With r2SCAN+SOC, we obtain for tetragonal ULi$_3$O$_4$ [I4/mmm] a total magnetic moment per atom of 0.12 μB per atom.
Calculations on orthorhombic MoTa$_2$Si$_6$ [C222] with PET-OMAD-S (machine-learned potential) yield a formation energy per atom of -0.56 eV atom⁻¹.
With r2SCAN+rVV10, we obtain for monoclinic ZnSr$_2$I$_6$ [C2/m] a formation energy per atom of -1.73 eV atom⁻¹.
With r2SCAN, we obtain for tetragonal Rb$_{2}$MoH$_{4}$Br$_{2}$ [I4/mmm] a lowest zone-centre optic mode frequency (negative when imaginary) of -1091 cm-1.
Calculations on orthorhombic CuBa$_2$S$_3$ [Immm] with optB88-vdW yield a formation energy per atom of -1.82 eV atom⁻¹.
Calculations on hexagonal Ga$_3$Co$_2$Ti$_3$ [P-62m] with HSE06 (remark: without LO-TO splitting) yield a maximum zone-center phonon frequency (no LO-TO splitting) of 298 cm-1.
With rVV10, we obtain for monoclinic Sn$_2$O$_3$ [C2/m] ((001) in-plane biaxial strain of +2%) (remark: without LO-TO splitting) a maximum zone-center phonon frequency (no LO-TO splitting) of 607 cm-1.
With PBEsol, we obtain for trigonal Rb$_2$KCsTe$_2$ [P-3m1] a lowest zone-centre optic mode frequency (negative when imaginary) of 40.43 cm-1, a mean high-frequency relative permittivity of 4.574 and a static refractive index n(0) averaged over directions of 2.139.
With DD-RSH-CAM, we obtain for wurtzite ZnTe [P63mc] (+2% biaxial strain in the (11-20) plane) a calculated band gap of 2.20 eV. In the lab, ZnTe (P63mc) shows a band gap of 2.3 eV (nanostructure, micro-photoluminescence of single nanowires at room temperature).
With HSE06, we obtain for tetragonal Ga$_2$V$_2$Y [I4/mmm] (pressurized to 10 GPa) a lowest zone-centre optic mode frequency (negative when imaginary) of 157.2 cm-1.
With MACE-MPA-0 (machine-learned potential), we obtain for monoclinic AlYO$_3$ [P2$_1$/m] a lowest zone-centre optic mode frequency (negative when imaginary) of 90.11 cm-1.
Calculations on triclinic HfSrSe$_3$ [P-1] (using the BaHfSe$_3$ cell parameters) with r2SCAN+rVV10+SOC yield a calculated smallest direct gap of 0.707 eV.
With HSE06, we obtain for LaGa2Al2 [Fmmm] a calculated band gap of 0.00 eV.
Calculations on rhombohedral TiZr$_2$Te$_6$ [R-3] with rVV10 yield an elastic tensor component C$_{33}$ of 44.08 GPa, an elastic tensor component C$_{44}$ of 14.70 GPa and a Poisson's ratio (Hill) of 0.249.
Calculations on Pb5SeTe4 [R-3m] with SevenNet-0 (machine-learned potential) yield a lowest zone-centre optic mode frequency (negative when imaginary) of 28.03 cm-1.
Calculations on PbInFeF6 [P3m1] with HSE06 yield a V/N of 16.3 Å³/atom.